{"formula": "rhombohedral B2BaO7Sb2", "sg": "R32", "xc": "AM05", "V/N [Å³/atom]": 14}
{"formula": "monoclinic CsH6K2N3", "sg": "Cm", "xc": "AFQMC", "cohesion energy [eV per atom]": 2.979}
{"formula": "tetragonal CuLa2LiO2S2", "sg": "P-4m2", "xc": "AM05", "calculated direct band gap [eV]": 2.062}
{"formula": "trigonal Se6Sn2Zr", "sg": "P-3m1", "xc": "HSE06+D3(BJ)", "remark": "without LO-TO splitting", "highest optical phonon frequency at Γ [1/cm]": 274}
{"formula": "Ta2Ru3", "sg": "Fmmm", "xc": "HSEsol+SOC", "electronic DOS in a window of about ±0.4 eV centered on the Fermi energy [states/eV per atom]": 0.396}
{"formula": "rhombohedral AlBa2Co", "sg": "R3m", "case": "fixed Ba2CoGa cell", "xc": "DFT-HSE06", "electronic DOS in a window of about ±0.2 eV centered on the Fermi energy [states/eV per atom]": 0.879, "avg. Fermi velocity v_F [10⁵ m/s]": 2.713}
{"formula": "Na2ScSbTe4", "sg": "P2/m", "xc": "MS-B86bl", "electron band mass [m₀]": 0.19}
{"formula": "orthorhombic ordered GaAs0.8Sb0.2", "sg": "Imm2", "xc": "DFT (LDA)", "remark": "doubtful: the gap is so narrow that the bands may be crossed or inverted", "calculated electronic band gap [eV]": 0.1}
{"formula": "rhombohedral CdSeTe3Zn3", "sg": "R3m", "case": "external pressure of 2 GPa", "xc": "DFT-PBEsol", "remark": "without LO-TO splitting", "highest optical phonon frequency at Γ [1/cm]": 229}
{"formula": "monoclinic MgSe2Te2Zn3", "sg": "Cm", "xc": "DFT-PBEsol", "remark": "doubtful", "mean high-frequency relative permittivity": 7.364, "zero-frequency electronic refractive index (directional average)": 2.714}
{"formula": "trigonal S3Se3Sn2Zr", "sg": "P3m1", "case": "(0001) in-plane biaxial strain of +0.5%", "xc": "HSE06+D3(BJ)", "remark": "without LO-TO splitting", "highest optical phonon frequency at Γ [1/cm]": 344}
{"formula": "monoclinic MgSSeTeZn2", "sg": "Cm", "xc": "DFT-PBEsol", "mean bond length between the Mg site and its 4 nearest neighbours [Å]": 2.564}
{"formula": "tetragonal Ga2SiTe", "sg": "I-42d", "xc": "DFT-r2SCAN", "remark": "doubtful", "mean high-frequency relative permittivity": 12.29, "zero-frequency electronic refractive index (directional average)": 3.506}
{"formula": "tetragonal Ba4MgTe5", "sg": "I4/mmm", "xc": "DFT-PBEsol", "Debye temperature Θ_D from the average sound velocity [K]": 180.8}
{"formula": "trigonal silicon disulfide", "sg": "P3221", "xc": "DFT (LDA)", "remark": "without LO-TO splitting", "highest optical phonon frequency at Γ [1/cm]": 540, "lab value": "SiS2 (bulk chain structure of edge-sharing tetrahedra, Ibam): highest zone-centre phonon = 630 cm⁻¹ (Raman)"}
{"formula": "orthorhombic GeO8TiZr2", "sg": "Pmmm", "xc": "DFT-HSE06", "remark": "doubtful: it includes the strain energy of another functional's geometry", "excess enthalpy over a mechanical mixture of Pmmm Zr3GeO8 and Pmmm Ti3GeO8 [meV per atom]": 49.13}